Simulation summary

## Al4As3Sb [No. 8], under biaxial strain of -0.5% in the (010) plane
GGA-PBEsol results
calculated band gap: 0.97 eV

## Ga3AlAs3Sb [No. 8], uniaxial [001] strain of +1.6%
HSE06@PBE results
calculated band gap: 0.92 eV

## CuBi2AlSe5 [P3m1]
GGA-PBE results
calculated band gap: 0.00 eV

## LiAlW2O8 [No. 3], under biaxial strain of -1.5% in the (100) plane
GGA-PBE results
calculated band gap: 3.08 eV

## PdAu3 [No. 139]
r²SCAN results
calculated band gap: 0.00 eV

## WS2 (tungsten disulfide) [No. 194], under biaxial strain of +3% in the (0001) plane, other dimensions fixed
HSE06@PBE results
calculated band gap: 1.22 eV
expt.: unstrained WS2 (P63/mmc): band gap = 1.35 eV (indirect, bulk)

## AlGa2N3 [No. 164]
GW (G0W0 from PBE) results
calculated band gap: 2.41 eV
expt.: AlGa2N3 (alloy, P63mc): band gap = 4.09 eV (film, photoluminescence peak)

## WTaSe2Te2 [No. 156], external pressure of 4 GPa
rev-vdW-DF2 results
calculated band gap: 0.00 eV

## layered hexagonal aluminum nitride [No. 194], uniaxial [0001] strain of -1.2%
LDA results
calculated band gap: 3.36 eV
expt.: unstrained AlN (hexagonal): band gap = 6.2 eV (300 K, direct)

## TlGaCl2Br2 [No. 12]
LDA results
calculated band gap: 1.72 eV

## HfVMnOs [No. 216]
GGA-PBE results
calculated band gap: 0.00 eV

## MnGa2Se4 [I-42m], -2.4% biaxial strain in the (001) plane
GGA-PBE results
calculated band gap: 0.61 eV
expt.: unstrained MnGa2Se4 (I-4): band gap = 2.5 eV (single crystal, 298 K, optical absorption edge)

## Mg2Cd2S3Se [No. 65], under biaxial strain of +1% in the (010) plane
HSE03 results
calculated band gap: 0.74 eV

## InGa3Se3S [No. 156]
optB88-vdW results
calculated band gap: 0.64 eV

## wurtzite ZnTe [P63mc]
HSE06@PBE results
calculated band gap: 2.23 eV
expt.: ZnTe (P63mc): band gap = 2.3 eV (nanostructure, micro-photoluminescence of single nanowires at room temperature)

## CaHfMn4Si4 [C2/m]
GGA-PBEsol results
calculated band gap: 0.00 eV